First-principles data

Ba2YCu4O8 [No. 65] by HSEsol → shear modulus of a randomly oriented polycrystal 43.2 GPa, E_iso 116 GPa, Poisson coefficient ν in the isotropic approximation 0.344, C11 304 GPa, C12 76.3 GPa, C13 113 GPa
NaVSi2O6 pyroxene by DFT-HSE06 → shear modulus of a randomly oriented polycrystal 70.2 GPa, E_iso 176 GPa, Poisson coefficient ν in the isotropic approximation 0.257, C11 222 GPa, C12 88.4 GPa, C13 54.9 GPa
alpha-AgGaO2 [R-3m] by vdW-DF-cx → shear modulus of a randomly oriented polycrystal 46.2 GPa, E_iso 126 GPa, Poisson coefficient ν in the isotropic approximation 0.363, C11 243 GPa, C12 87.8 GPa, C13 80.0 GPa
C [No. 227] by BLYP → shear modulus of a randomly oriented polycrystal 502 GPa, E_iso 1067 GPa, Poisson coefficient ν in the isotropic approximation 0.0635, C11 1024 GPa, C12 98.9 GPa, C13 98.9 GPa; vs observed: shear modulus = 533.4 GPa (diamond, isotropic average), Young's modulus = 1180 GPa (diamond, polycrystal, CVD diamond), Poisson's ratio = 0.0704 (cubic, 298 K, quasi-isotropic), C11 = 1076 GPa (diamond, single crystal, 293 K, ultrasonic), C12 = 125 GPa (diamond, 300 K)
BaMgF4 [Cmc21] by HSEsol → shear modulus of a randomly oriented polycrystal 33.9 GPa, E_iso 86.4 GPa, Poisson coefficient ν in the isotropic approximation 0.274, C11 148 GPa, C12 37.4 GPa, C13 70.2 GPa; vs observed: shear modulus = 33.18 GPa (orthorhombic, 293 K, Hill average of single-crystal constants, ultrasonic pulse), Poisson's ratio = 0.269 (orthorhombic, 293 K, Hill average of measured single-crystal constants, ultrasonic pulse)
tephroite (Mn2SiO4) by r²SCAN+U → shear modulus of a randomly oriented polycrystal 53.0 GPa, E_iso 140 GPa, Poisson coefficient ν in the isotropic approximation 0.319, C11 164 GPa, C12 92.4 GPa, C13 86.6 GPa; vs observed: shear modulus = 54 GPa (olivine, single crystal, 298 K, isotropic average), Poisson's ratio = 0.314 (olivine, single crystal, 298 K, Hill average of single-crystal constants, resonance)
scheelite-type BaMoO4 by rVV10 → shear modulus of a randomly oriented polycrystal 26.0 GPa, E_iso 69.0 GPa, Poisson coefficient ν in the isotropic approximation 0.325, C11 98.9 GPa, C12 59.2 GPa, C13 47.7 GPa
TmZn [No. 221] by DFT-HSE06 → shear modulus of a randomly oriented polycrystal 42.2 GPa, E_iso 105 GPa, Poisson coefficient ν in the isotropic approximation 0.240, C11 102 GPa, C12 49.3 GPa, C13 49.3 GPa; vs observed: shear modulus = 38.1 GPa (single crystal, 300 K, Hill average of measured single-crystal elastic constants), Young's modulus = 97 GPa (single crystal, 300 K, Hill average of measured single-crystal elastic constants), Poisson's ratio = 0.27 (single crystal, 300 K, Hill average of measured single-crystal elastic constants), C11 = 103 GPa (300 K), C12 = 55.23 GPa (300 K)
bixbyite In2O3 by DFT-HSE06 → shear modulus of a randomly oriented polycrystal 66.8 GPa, E_iso 177 GPa, Poisson coefficient ν in the isotropic approximation 0.328, C11 260 GPa, C12 127 GPa, C13 127 GPa; vs observed: In2O3 (phase not stated): Young's modulus = 160.03 GPa (film, 298 K, crystallised by plasma bombardment at -800 V bias, on glass, 30 nm indentation depth, nanoindentation)
dolomite CaMg(CO3)2 [No. 148] by PBE0 → shear modulus of a randomly oriented polycrystal 47.2 GPa, E_iso 121 GPa, Poisson coefficient ν in the isotropic approximation 0.287, C11 205 GPa, C12 68.6 GPa, C13 57.9 GPa; vs observed: shear modulus = 45.72 GPa (trigonal, 298 K, Hill average of single-crystal stiffnesses, ultrasonic pulse), Young's modulus = 116.6 GPa (dolomite), Poisson's ratio = 0.295 (dolomite), C11 = 205 GPa (dolomite, 298 K), C12 = 71 GPa (dolomite, 298 K), C13 = 57.4 GPa (ultrasonic)
tongbaite (Cr3C2) by SCAN → shear modulus of a randomly oriented polycrystal 171 GPa, E_iso 416 GPa, Poisson coefficient ν in the isotropic approximation 0.215, C11 368 GPa, C12 148 GPa, C13 153 GPa; vs observed: shear modulus = 182 GPa (polycrystal, ultrasonic interferometry), Young's modulus = 380 GPa (orthorhombic), Poisson's ratio = 0.22 (orthorhombic)
Ta4AlC3 MAX phase by BEEF-vdW → shear modulus of a randomly oriented polycrystal 149 GPa, E_iso 371 GPa, Poisson coefficient ν in the isotropic approximation 0.242, C11 458 GPa, C12 134 GPa, C13 139 GPa; vs observed: shear modulus = 132 GPa (β, 413 MAX phase), Young's modulus = 324 GPa (β, 413 MAX phase), Poisson's ratio = 0.23 (β)